Computed values

Tl2MnCoBr6 (space group P-3m1, no. 164), (0001) in-plane biaxial strain of +2.25% | GGA-PBE | net magnetic moment: 0.79 μB per atom
MoSTe (space group P3m1, no. 156), (0001) in-plane biaxial strain of +1% | rVV10 | volume: 22.6 Å³ per atom
Tl4PbTe3 (space group I4/mcm, no. 140) | GGA-PBEsol | volume: 31.1 Å³ per atom [measured: volume = 31.96 Å³/atom (diffraction)]
W4S7Se (space group P3m1, no. 156), (0001) in-plane biaxial strain of +2.4% | PBE+D3(BJ) | lowest optical phonon at the zone centre (negative if imaginary): 18.51 cm⁻¹
layered LiNbO2, (11-20) in-plane biaxial strain of +0.5% | PET-OMat-S (machine-learned potential) | volume: 9.9 Å³ per atom [measured: unstrained LiNbO2 (P63/mmc): volume = 9.66 Å³/atom (diffraction)]
Ge4SSe3 (space group P-1, no. 2) | GGA-PBE | mean electron effective mass: 0.24 electron masses
PdNiS2 (space group Pmm2, no. 25) | GGA-PBEsol | density: 5.652 g/cm³ | mean distance to the nearest neighbour: 2.205 Å | lattice constant a: 3.365 Å | lattice constant b: 5.914 Å | lattice constant c: 6.767 Å | mean distance from the Ni site to its 4 nearest neighbours: 2.190 Å
LaYAl2O6 (space group Fm-3m) | GGA-PBEsol | volume: 10.3 Å³ per atom
AlN, under uniaxial strain of +1.2% in the [0001] direction | GGA-PBEsol (remark: without LO-TO splitting) | highest zone-center phonon frequency: 707 cm⁻¹ [measured: AlN (F-43m): highest zone-centre phonon = 646 cm⁻¹ (film, infrared spectroscopic ellipsometry)]
TlSbO3 (space group R-3, no. 148) | LDA (remark: doubtful: it relaxed to a cell whose proportions differ from the given one's by over 8%) | calculated smallest direct gap: 2.280 eV
Li2ScYS4 (space group C2/m, no. 12) | r²SCAN | calculated smallest direct gap: 2.302 eV
TaW6Mo (space group P2/m, no. 10), (001) in-plane biaxial strain of +2% | PET-OMAD-S (machine-learned potential) | volume: 16.2 Å³ per atom